Th4Gd2O11 (space group Cm, #8) by r2SCAN -> average volume per atom 15.2 A^3/atom
Hf5Lu2Ba5O18 (space group P3, #143) by HSE06 -> average volume per atom 14.4 A^3/atom
Pt3Sc5C (space group P63/mcm, #193) by r2SCAN -> average volume per atom 17.5 A^3/atom
P2H4S2 (space group C2/c, #15) by r2SCAN+D4 -> average volume per atom 17.6 A^3/atom
H2Cl2O5 (space group Cm, #8) by r2SCAN+D4 -> average volume per atom 13.7 A^3/atom
AuCu3-type Sn3Pr by PBE -> average volume per atom 27.7 A^3/atom [experiment: volume = 26.22 Å³/atom (diffraction)]
TaKSe3 (space group C2/m, #12), spin polarization neglected by r2SCAN+rVV10 -> average volume per atom 26.3 A^3/atom
MoFe15O24 (space group P-3m1, #164) by r2SCAN+U -> average volume per atom 10.9 A^3/atom
MnK2P (space group P4/nmm, #129) by r2SCAN -> average volume per atom 38.5 A^3/atom
Ga5Cu2Hf (space group I4/mmm, #139) by r2SCAN -> average volume per atom 15.0 A^3/atom
ZrPS (space group P4/nmm), no spin by r2SCAN -> average volume per atom 17.0 A^3/atom
LuKTe2 (space group R-3m, #166) by PBE -> average volume per atom 35.0 A^3/atom
Rh6ThSbAs3 (space group P-6m2, #187) by r2SCAN -> average volume per atom 16.6 A^3/atom
BaBe4F10 (space group I-4) by r2SCAN+rVV10 -> average volume per atom 15.4 A^3/atom
cubic magnesium fluorozirconate by r2SCAN -> average volume per atom 15.9 A^3/atom
InCuCl4 (space group P-42c, #112) by r2SCAN -> average volume per atom 26.7 A^3/atom
Ir3ScH (space group Pm-3m, #221) by r2SCAN -> average volume per atom 12.5 A^3/atom
EuMg2 (space group P63/mmc) by PBE -> average volume per atom 29.1 A^3/atom [experiment: volume = 30.59 Å³/atom (diffraction)]
OsB3 (space group P-6m2, #187) by r2SCAN -> average volume per atom 8.3 A^3/atom
Sc2CaBaO5 (space group P4/mmm, #123) by PBE -> average volume per atom 14.4 A^3/atom
BeCaLi2N2 (space group Pnnm, #58) by r2SCAN -> average volume per atom 11.2 A^3/atom
KAl(SO4)2 (potassium aluminium sulfate) (space group P-3, #147) by r2SCAN -> average volume per atom 12.8 A^3/atom [experiment: KAl(SO4)2 (P321): volume = 12.72 Å³/atom (diffraction)]
AgMgSc (space group P4/nmm, #129) by r2SCAN -> average volume per atom 20.5 A^3/atom
MgGeF6 (magnesium hexafluorogermanate) (space group R-3, #148) by r2SCAN -> average volume per atom 11.9 A^3/atom
Bi2PbO4Cl (space group P4/mmm, #123) by HSE06+D3 -> average volume per atom 16.5 A^3/atom
SnSr2K4As4 (space group P63cm, #185) by r2SCAN+rVV10 -> average volume per atom 32.6 A^3/atom
Be(OH)2 (beryllium dihydroxide) (space group P212121, #19) by PBE -> average volume per atom 7.5 A^3/atom [experiment: volume = 7.38 Å³/atom (diffraction)]
PuSI (space group Pmmn, #59) by r2SCAN+rVV10 -> average volume per atom 35.8 A^3/atom
Cs3As2Br3F6 (space group P321, #150) by r2SCAN+rVV10 -> average volume per atom 32.5 A^3/atom
Nb2MnS4 (space group Pnnm, #58) by HSE06+D3 -> average volume per atom 16.9 A^3/atom
Fe2Rh2O5F3 (space group Amm2) by r2SCAN+U -> average volume per atom 10.9 A^3/atom
SiO2 (silicon dioxide) (space group I-4, #82) by r2SCAN -> average volume per atom 22.3 A^3/atom [experiment: SiO2 (P3221): volume = 12.57 Å³/atom (diffraction)]